Computed values

Within LDA, CsNaSe (space group P4/nmm) is found to have a cell volume per atom of 31.0 Å^3/atom. In the lab, CsNaSe (P4/nmm) shows a volume of 33.56 Å³/atom (diffraction).